Simulation summary

WSi3C4 (Amm2, No. 38) by HSE06 -> average volume per atom 11 Å³ per atom
TaSi2 (Fddd) by optPBE-vdW -> average volume per atom 15 Å³ per atom; vs measured: TaSi2 (P6422): volume 14.47 Å³/atom (diffraction)
MgHfSiO5 (Cc, No. 9), at 12 GPa by PET-OMAD-S (machine-learned potential) -> average volume per atom 11 Å³ per atom
copper tungsten arsenide (Cu3WAs2) (P-4m2, No. 115) by LDA -> average volume per atom 14 Å³ per atom
PtSi3C3Sn (Pm, No. 6) by PET-OMAD-S (machine-learned potential) -> average volume per atom 14 Å³ per atom
Cd3SnSeTe3 (P4/mmm, No. 123) by HSEsol -> average volume per atom 27 Å³ per atom
potassium gold bromide (K2AuBr4) (P4/mmm, No. 123) by PBEsol -> average volume per atom 33 Å³ per atom
rutile SnO2 (P4_2/mnm, No. 136), at 4.5 GPa by PBEsol -> average volume per atom 12 Å³ per atom; vs measured: SnO2 (P42/mnm) at ambient pressure: volume 11.92 Å³/atom (diffraction)
ordered Sc0.75Ga0.25N (I4/mmm, No. 139) by PET-OMat-S+D3(BJ) (machine-learned potential) -> average volume per atom 11 Å³ per atom
lanthanum iron germanide (La3FeGe) (P4mm, No. 99) by AM05 -> average volume per atom 27 Å³ per atom
tantalum selenide (Ta2Se3) (P2_1/m, No. 11), biaxially strained by -2% in the (010) plane by PET-OMat-S (machine-learned potential) -> average volume per atom 20 Å³ per atom
intermetallic Ni3Pd (Fmmm, No. 69) by PBEsol -> average volume per atom 12 Å³ per atom
gallium niobium oxide (GaNbO4) (I-4m2, No. 119) by SCAN+rVV10 -> average volume per atom 12 Å³ per atom; vs measured: GaNbO4 (C2): volume 12.59 Å³/atom (diffraction)
intermetallic Sr2ZnAl6 (C2/m, No. 12) by r2SCAN -> average volume per atom 22 Å³ per atom
Sr3VPO8 (R3m, No. 160), at 2.5 GPa by PET-OMAD-S (machine-learned potential) -> average volume per atom 13 Å³ per atom
Ti2SiO6 (P-31m, No. 162) by r2SCAN -> average volume per atom 9 Å³ per atom
Zr2SSeTe2 (P3m1, No. 156), +0.8% [11-20] uniaxial strain by HSE06+D3(BJ) -> average volume per atom 25 Å³ per atom
ScAsO4 (Cmmm) by LDA -> average volume per atom 10 Å³ per atom
intermetallic CuAgIn4Sn4 (Amm2, No. 38) by HISS -> average volume per atom 24 Å³ per atom
barium strontium tungsten oxide (BaSrW2O8) (I-4m2, No. 119) by PBEsol -> average volume per atom 18 Å³ per atom
intermetallic TiAg5 (P-62m, No. 189) by SOGGA11 -> average volume per atom 18 Å³ per atom
PtPd2 (P-3m1) by SCAN -> average volume per atom 15 Å³ per atom
LaGa3Al4 (P4/mmm) by r2SCAN -> average volume per atom 20 Å³ per atom
TaRhSn (F-43m), +1.5% biaxial strain in the (001) plane by PBEsol -> average volume per atom 19 Å³ per atom